In the lab, YCuO2 (phase not stated) shows an optical gap of 3.5 eV. Within HSE06 hybrid DFT, 3R-YCuO₂ is found to have a calculated E_gap of 3.98 eV.
PtZrSnSe6 (space group P-31m) was studied in r2SCAN+rVV10, where its calculated E_gap equals 0.00 eV.
In the lab, N2 (Pa-3) shows an optical gap of 8.5 eV (film, 6 K, VUV absorption). gamma-nitrogen (N) was studied in B1WC, where its calculated E_gap equals 8.59 eV.
Within vdW-DF2, Sc2Hg3Sb4 (space group P-43m) is found to have a calculated E_gap of 0.39 eV.
Within HSE06 hybrid DFT, Ba1 Ge3 S4 (space group Cmmm, No. 65) is found to have a calculated E_gap of 0.82 eV.
Within PBEsol+DMFT, Fe3Pd3Pt2Ni2 (space group Pm) (+5.4% shear strain between [100] and [010]) is found to have a calculated E_gap of 0.00 eV.
Mo2 N2 Si1 W1 (space group P4mm, No. 99) was studied in HSE06 hybrid DFT, where its calculated E_gap equals 0.00 eV.
Within HSEsol, Al2 Co1 Ir1 (space group P4/mmm, No. 123) (+3% biaxial strain in the (001) plane) is found to have a calculated E_gap of 0.00 eV.